Compound	Symmetry	System	Functional	Remark	Result	measured
Zr2LaBaO6	Fm-3m	-	LDA	-	longitudinal sound velocity vl (polycrystalline) 6.282 km s⁻¹; transverse sound velocity vt of the polycrystalline aggregate 2.977 km s⁻¹; θD from the mean sound velocity 413.7 K	-
MgZnIn4O8	F-43m	-	GGA-PBE	doubtful	reciprocal of the direction-averaged inverse hole effective mass 1.654 m0	-
Ba4As3	I-43d	uniaxially strained by -1.5% along [001]	PET-OMat-S (machine-learned potential)	-	E(ε) − E(0) 1.287 meV/atom; σ (uniaxial, tension positive) -0.763 GPa	-
ordered Ga0.75Al0.25As	P3m1	uniaxially strained by +3.6% along [0001]	r²SCAN	-	lowest zone-centre optic mode frequency (negative when imaginary) 56.53 cm-1	-
MgHgS2	P-4m2	-3.6% biaxial strain in the (001) plane	GGA-PBEsol	doubtful	static dielectric constant κ 12.9	-
Ti8N5	P-4m2	+0.75% biaxial strain parallel to (100)	r²SCAN	-	lattice parameter c 8.658 angstrom; theoretical density 4.951 g/cc; average nearest-neighbour interatomic distance 2.058 angstrom; shortest center-to-vertex distance in the N coordination polyhedron 2.012 angstrom; maximum distance from N to its first-shell neighbors 2.223 angstrom; strain perpendicular to the (100) plane -0.665 %	-
ZrCu2Cd	Fm-3m	-	GGA-PBEsol	-	formation enthalpy -0.20 eV/atom	-
Nb2Hf2Si3Ge	Pm	-	SevenNet-l3i5 (machine-learned potential)	-	cell volume per atom 16.6 Å³ per atom	-
Pd2Ir2GeSi	P3m1	fixed Ir2Ni2GeSi cell	GGA-PBE	-	average nearest-neighbour interatomic distance 2.446 angstrom; avg. 1NN shell distance (Pd site) 2.680 angstrom	-
Sc2BeP2S	P-6m2	-	PBE0	-	calculated E_gap 1.88 eV	-
ZrVTi2Si4	Pmmm	-	PET-OMat-S (machine-learned potential)	-	lowest zone-centre optic mode frequency (negative when imaginary) -112.8 cm-1	-
AuTa3	Pm-3n	fixed V3Au cell	GGA-PBEsol	-	calculated E_gap 0.00 eV	unstrained AuTa3 (A15, Pm-3n): band gap = 0 eV (a metal, no gap)
AlScY2N4	P2/m	-	GGA-PBEsol	-	θD from the mean sound velocity 680.9 K	-
Nb2TaCO2	Cm	-	TPSS	-	D(E) averaged from about 0.2 eV below to about 0.2 eV above EF 0.524 states/eV per atom	-
VHfO4	P21/c	-	GGA-PBE	-	largest single-site spin moment (m_max) 0.999 μ_B	-
AgHf2	I4/mmm	at a pressure of 3 GPa	MACE-MPA-0 (machine-learned potential)	without LO-TO splitting	highest phonon wavenumber at q = 0 (without LO–TO splitting) 156 cm-1	-
AlCd2Ca2As	P-6	+0.5% biaxial strain parallel to (0001)	GGA-PBEsol	-	D(E) averaged from about 0.4 eV below to about 0.4 eV above EF 0.293 states/eV per atom; E(ε) − E(0) 0.220 meV/atom; mean in-plane stress (negative in compression) 0.389 GPa	-
wurtzite gallium(III) nitride	P63mc	-1.5% biaxial strain parallel to (0001)	vdW-DF2	-	lowest zone-centre optic mode frequency (negative when imaginary) 139.0 cm-1	-
germanium(IV) sulfide-II	-	-	B3LYP	-	calculated E_gap 3.75 eV	GeS2 (phase not stated): band gap = 3.4 eV
V2YSrO6	Pmn21	-	PBE+U	-	cell volume per atom 11.8 Å³ per atom	-
Pb2Cd3Pt3	Pmm2	fixed Pt3Cd3Sn2 cell	GGA-PBEsol	doubtful	D(E) averaged from about 0.2 eV below to about 0.2 eV above EF 0.370 states/eV per atom	-
GaAl3O6	Cm	-	GGA-PBEsol	-	conduction-band effective mass 0.36 m0	-
gamma-Si3N4	Fd-3m	-	SevenNet-l3i5+D3(BJ) (machine-learned potential)	-	cell volume per atom 8.3 Å³ per atom	Si3N4 (P63/m): volume = 10.40 Å³/atom (295 K, diffraction)
cubic SrTiO3	Pm-3m	at 6 GPa	TASK	-	calculated min. direct gap 3.103 eV	SrTiO3 (perovskite, Pm-3m) at ambient pressure: smallest direct gap = 3.75 eV (ellipsometry)